NiCu2In in P4/mmm by HSE03 → density of states within about 0.4 eV of the Fermi level 0.358 states/eV per atom
Zn4Cd3InGa4 in I4mm by PBEsol → formation energy 0.1 eV per atom
GaAl2As3 in Pmn2_1, (1 0 0) surface plane, d_slab = 6.0 Å by PBEsol → electron affinity 5.1 eV
PtPdAgB in R3m by r2SCAN → lattice constant a 3.134 Å, lattice constant c 20.22 Å
Y3AsS2 in P-3m1 by r2SCAN+SOC (remark: doubtful: it includes the strain energy of another functional's geometry) → formation energy -2.2 eV per atom
NiAu2Zn3 in P4/mmm, (101) surface, 8.6 Å film by HSE06 → computed band gap 0.0 eV
VZrCN in R-3m, neutral Zr(V), 32-atom cell, chemical potentials of the pure elements by PBEsol → formation energy -1.4 eV
Ba2MnWO6 in I4/mmm by HISS (remark: not the ground state) → computed gap between filled and empty levels 2.962 eV, largest spin moment on one atom 4.423 μB [lab value: Ba2MnWO6 (Fm-3m): ordered moment 4.5 μB (for Mn, give or take 0.1, at 2 K, by neutron diffraction, on a powder)]